Within PET-OMat-S (machine-learned potential), a nanosheet of SnHfTeSSe2 is found to have an energy of mixing from HfSnS2Se2 and HfSnTe2Se2 as such sheets of 6.778 meV/atom. Within GGA-PBEsol, Al10As2Sb3P5 in Pm is found to have a mean electron effective mass of 0.28 m_e. The point defect Cd_{Zn} in ZnCu3Mg2 in R-3m (sublattice concentration 1/4) was studied in PET-OMat-S (machine-learned potential), where its substitution energy equals 0.64 eV. Within DFT-LDA, a (001)-oriented ZnLi surface in Fd-3m (t_film = 5.9 Å) is found to have a density of states within about 0.2 eV of the Fermi level of 0.400 states/eV per atom. HfZrSe2Te2 in P2/m was studied in revPBE, where its density of states within about 0.2 eV of the Fermi level equals 0.201 states/eV per atom. a (101)-oriented SnSi2 surface in I41/amd (4.0 Å film with H-terminated surfaces) was studied in r²SCAN, where its calculated smallest direct gap equals 1.536 eV. Within r²SCAN, NbTaC in Cm is found to have a formation energy of -0.64 eV/atom. A nanosheet of RhIrAs2I2 was studied in DFT-LDA, where its density of states within about 0.4 eV of the Fermi level equals 0.584 states/eV per atom. CuCo4 in Immm was studied in MEAM (force field), where its volume equals 11.3 Å³/atom. Within rVV10, the point defect Sb_{Si} (site 3 of 5) in PbSi5C6 in P3m1 (sublattice concentration 1/15) is found to have a calculated gap between filled and empty levels of 0.000 eV. The point defect Si_{Al} in AlInSb2 in R3m (Si doping level: 25%) was studied in DFT-LDA, where its calculated gap between filled and empty levels equals 0.000 eV. MnTiCa2O6 in P4/mmm was studied in SevenNet-l3i5+D3(BJ) (machine-learned potential), where its bulk modulus equals 168 GPa. The point defect V_{Al}[0] in AlGa3O6 in Cm (pure-element reservoirs, 40-atom supercell) was studied in GGA-PBE, where its formation energy equals 11.87 eV. A neutral Se vacancy (6-fold site) in BaSe3 in P-421m (32-atom cell) was studied in HSE06@PBE, where its calculated widest gap near the Fermi level equals 1.583 eV and its calculated gap between filled and empty levels equals 1.583 eV. In the lab, undoped BaSe3 (P-421m) shows a band gap of 1.6 eV (powder, optical absorption edge). MoSiC2 in P3m1 was studied in GGA-PBEsol, where its formation energy equals 0.28 eV/atom. Within PBE+D3(BJ), a (010)-oriented Ga3P2As surface in Cm (t_film = 5.8 Å) is found to have an electron affinity of 4.95 eV. Within GGA-PBEsol, In substituting for Cd in SrCd in Pm-3m (6.25% In) is found to have a lattice constant a of 3.977 Å, a mean distance from the doped site to its 8 nearest neighbours of 3.448 Å and a change in volume per atom of -0.140 %. Within r2SCAN+rVV10, Y4NiPt3Sb4 in P-43m is found to have a hole mass (harmonic mean over directions) of 0.149 m_e, a shear modulus (Hill average) of 55.94 GPa, a Young's modulus (Hill average) of 143.1 GPa, a highest zone-centre vibration of the computed cell of 213.2 cm⁻¹, an energy of mixing from YNiSb and YPtSb in the F-43m structure of 8.951 meV/atom and a Poisson's ratio (Hill average) of 0.279. Within GGA-PBE, a (110) thin film of PbInTe2 (film thickness ~13 Å, {100}-oriented with respect to the parent cubic axes, Ge in place of the outermost Pb) is found to have a work function of 4.38 eV. a (11-20)-oriented Zn2CdSe3 surface in P3m1 (t_film = 6.2 Å) was studied in HSE06@PBE, where its electron affinity equals 3.80 eV. The point defect Fe_{Lu}[0] in GaFeLuO4 in R3m (28-atom supercell) was studied in GGA-PBE (remark: doubtful), where its density of states within about 0.4 eV of the Fermi level equals 0.414 states/eV per atom and its spin polarisation near the Fermi level equals -98.85 %. Within GGA-PBEsol, a nanosheet of PtHfSSe3 in Cm (2L) is found to have a calculated band gap of 0.44 eV. Within DFT-LDA, a (11-20)-oriented SnTi2 surface in P63/mmc (t_film = 9.4 Å) is found to have a density of states within about 0.2 eV of the Fermi level of 0.953 states/eV per atom. Within HSE06@PBE, a nanosheet of In2TeSe in R3m (3L) is found to have a calculated band gap of 1.00 eV.